{"compound": "Ni2Ta3Si", "space_group": "Fd-3m", "method": "r2SCAN", "bulk modulus B0 [GPa]": 220}
{"compound": "La3Si2", "space_group": "P4/mbm", "method": "r2SCAN", "bulk modulus B0 [GPa]": 58}
{"compound": "In2Ag9Mg", "space_group": "P4/mmm", "method": "r2SCAN", "bulk modulus B0 [GPa]": 91}
{"compound": "WTi3Bi6O18", "space_group": "P1", "method": "r2SCAN", "bulk modulus B0 [GPa]": 72}
{"compound": "CaLaAgAu", "space_group": "F-43m", "method": "r2SCAN", "bulk modulus B0 [GPa]": 59}
{"compound": "RhFe4Cr", "space_group": "F-43m", "method": "r2SCAN", "bulk modulus B0 [GPa]": 162}
{"compound": "C6H5IN2O2", "space_group": "P-1", "method": "r2SCAN+rVV10", "bulk modulus B0 [GPa]": 15}
{"compound": "YbPdIn", "space_group": "P-62m", "method": "r2SCAN", "bulk modulus B0 [GPa]": 79}
{"compound": "SnCrNi2O6", "space_group": "R3", "method": "r2SCAN+U", "bulk modulus B0 [GPa]": 206}
{"compound": "C14 Laves phase Pb2K", "method": "r2SCAN", "bulk modulus B0 [GPa]": 26}
{"compound": "NiHf2Ge2", "space_group": "C2/m", "method": "r2SCAN", "bulk modulus B0 [GPa]": 161}
{"compound": "rock salt GeSe", "space_group": "Fm-3m", "method": "r2SCAN", "bulk modulus B0 [GPa]": 63, "measured": "GeSe (Pnma): bulk modulus = 37.9 GPa"}